Computed values

We ran r2SCAN meta-GGA on Ru3Ir5 in Amm2 (-1.2% biaxial strain in the (001) plane) and found that its energy relative to the unstrained cell is 9.418 meV/atom and its mean in-plane stress, positive in tension is -9.163 GPa. We ran GFN1-xTB (tight binding) on SnGe3 in P-3m1 and found that its lowest optical phonon at the zone centre (negative if imaginary) is 29.36 cm⁻¹. Experimentally, Mg0.5Zn0.5O (alloy, P63mc) has a band gap of 4.5 eV (film). When ordered Mg0.5Zn0.5O in R3m (+2.4% [11-20] uniaxial strain) is calculated with HSE06@PBE, the theoretical smallest direct gap is 3.266 eV. As measured, HfO2 (phase not stated) has a formation enthalpy of -1120 kJ/mol, or -3.87 eV/atom (298 K). When anatase hafnium oxide is calculated with DFT (PBE), the energy of formation is -3.47 eV per atom. We ran DFT (PBE) on InAlN2 in Pmc21 and found that its lattice constant a is 3.322 Å, its lattice constant b is 5.816 Å, its lattice constant c is 5.424 Å, its density is 5.382 g/cm³, its mean distance to the nearest neighbour is 1.973 Å and its shortest distance from Al to its first shell of neighbours is 1.897 Å. We ran DFT (PBE) on TaNbS5 in Amm2 (at 6 GPa) and found that its density of states within about 0.2 eV of the Fermi level is 0.563 states/eV per atom. When SSeW (alloy, P63/mmc) is measured, the optical gap is 1.77 eV (1 layer, micro-photoluminescence peak). When SSeW in P-6m2 ((0001) biaxial strain, ε = +1%) is calculated with GFN1-xTB (tight binding), the theoretical smallest direct gap is 1.109 eV. We ran PET-OMAD-S (machine-learned potential) on CuAu-ordered copper indium sulfide in P-4m2 and found that its lowest optical phonon at the zone centre (negative if imaginary) is 60.81 cm⁻¹. We ran PET-MAD-S 1.6 (machine-learned potential) on AlBPSb in Pmm2 and found that its volume is 19.1 Å³ per atom. When BGa3N8Sc4 in Pm is calculated with PET-OMAD-S (machine-learned potential), the volume is 12.0 Å³ per atom. We ran GLLB-SC on Pb3S2Se in I4/mmm (+1.5% [001] uniaxial strain) and found that its theoretical smallest direct gap is 1.068 eV. When Al2Cu2Se3Te in C2 (+0.8% [100] uniaxial strain) is calculated with DFT (PBEsol), the mean electron mass is 0.11 electron masses.